Simulation summary

ZrTiN2 (R-3m), (10-14) surface by the study of adsorption in the RPA (on RPBE's orbitals and structures) → energy of CO on one atom less that at its best other site, in the RPA -0.09 eV
Sc$_{16}$NiMg$_{7}$O$_{32}$ (P$\bar{4}$3m, #215) by r²SCAN0 (remark: the magnetic order is undecided) → largest atomic moment 1.76 μB, magnetisation 0.04 T
CuAsO$_{4}$ (C2/c, #15) by DFT-r2SCAN → mass that the first step gives off as O2 4.0 %
Cu$_{2}$Si (Fm$\bar{3}$m, #225) by DFT-r2SCAN → shear modulus 39 GPa, Young's modulus 106 GPa
cubic perovskite KBiO3 (Pm-3m) by r²SCAN+rVV10 → calculated band gap 0.00 eV [experimental value: KBiO3 (phase not stated): band gap 2.04 eV]
TlI (Cmcm, #63) by optB86b-vdW → density 7.12 g/cm³, energy above competing phases -152 meV/atom [experimental value: density 7.1 g/cm³ (yellow rhombic)]
MoUC$_{2}$ (Pnma, #62), (212) slab by DFT-PBEsol → surface energy 2.98 J/m²
Zn$_{3}$P$_{2}$S$_{8}$ (P$\bar{4}$n2, #118) by DFT-r2SCAN → volume 21.5 Å³ per atom [experimental value: volume 21.31 Å³/atom (diffraction)]
RhMo$_{3}$Ta$_{4}$ (Pmmm, #47) by DFT-r2SCAN → energy of formation -0.31 eV per atom
Sc$_{11}$Cu$_{12}$BiSr$_{12}$Se$_{36}$ (C2/m, #12) by DFT-HSE06 → calculated band gap with spin-orbit coupling 1.57 eV
TaTeS (P2$_{1}$/m, #11), (001) slab by vdW-DF3-opt2 → surface energy 0.25 J/m²
NbZrHf$_{4}$Si$_{4}$ (P4/m, #83), (100) slab by DFT-r2SCAN → surface energy 2.24 J/m²
CuGeAsTe (R3m, #160) by DFT-r2SCAN → energy of formation -0.06 eV per atom
Sn$_{2}$Cs$_{2}$O$_{3}$ (Pnma, #62) by r²SCAN+rVV10 → calculated band gap 2.84 eV
SnLi$_{2}$SeS$_{2}$ (Cmc2$_{1}$, #36) by DFT-HSE06 → calculated band gap 3.17 eV
Mo$_{4}$Ta$_{3}$Ti$_{2}$ (P$\bar{3}$m1, #164), (10$\bar{1}$3) slab by DFT-r2SCAN → surface energy 2.61 J/m²
Al$_{4}$CO$_{4}$ (Cmc2$_{1}$, #36) by DFT-r2SCAN → shear modulus 73 GPa, Young's modulus 186 GPa
Al$_{5}$Mo (P6$_{3}$22, #182) by DFT-r2SCAN → energy of formation -0.27 eV per atom
chalcopyrite SnBeP$_{2}$, (111) slab by r²SCAN+rVV10 (remark: may be polar) → surface energy 1.27 J/m²
IrLaO$_{3}$ (Pnma, #62) by r²SCANh → energy of formation -2.28 eV per atom
IrPb$_{6}$O$_{12}$ (R$\bar{3}$, #148) by DFT-PBEsol → volume 14.1 Å³ per atom
Al5Ge (Cmmm), (100) surface by DFT-r2SCAN → surface energy 0.85 J/m²
Hf$_{6}$ScN$_{8}$ (Fm$\bar{3}$m, #225), Ru at infinite dilution by DFT-r2SCAN → heat of solution of Ru 1.07 eV, heat of solution of Ru at saturation 1.07 eV, change of volume by one atom of Ru -3.8 Å³
InFe$_{2}$Y$_{6}$ (Immm, #71) by DFT-r2SCAN → surface energy of the lowest termination of the easiest face 0.95 J/m², work function of the lowest termination of the easiest face 3.16 eV
rock-salt TiC (Fm$\bar{3}$m, #225), (100) slab by the study of adsorption in HSE06 (starting from r²SCAN's structures) → adsorption energy of H by HSE06 -0.64 eV, adsorption energy of N by HSE06 0.23 eV, adsorption energy of H less that of N by HSE06 -0.87 eV
antifluorite Be$_{2}$C by r²SCAN+rVV10 → volume 6.8 Å³ per atom [experimental value: volume 6.77 Å³/atom (diffraction)]
Rb2LaIO6 (R-3m) by DFT-r2SCAN → net moment 0.00 μB per atom
Y$_{4}$O$_{4}$S$_{3}$ (Amm2, #38) by DFT-HSE06 → complexity factor of the electrons in HSE06 3.2, electron mass in HSE06, in the lightest direction 0.15 mₑ, electron mass in HSE06, in the heaviest direction 4.23 mₑ, least vertical distance from the electrons' band to the next, near its edge, in HSE06 0.89 eV, assured complexity factor of the electrons in HSE06 3.2, assured density-of-states mass of the electrons in HSE06 0.86 mₑ
La$_{3}$O$_{3}$Se (C2/m, #12), (001) slab by DFT-r2SCAN → adsorption energy of whole H2 in r2SCAN -0.09 eV
Al$_{5}$CoMn (P4/mmm, #123) by DFT-r2SCAN → mean energy of a set of vacancies 0.89 eV
Sr2PoTe (P4/nmm) by DFT-r2SCAN → energy of formation -1.91 eV per atom
InZn$_{3}$AgS$_{5}$ (C222$_{1}$, #20) by DFT-r2SCAN → density 4.49 g/cm³, energy above competing phases 18 meV/atom, cohesive energy 3.25 eV/atom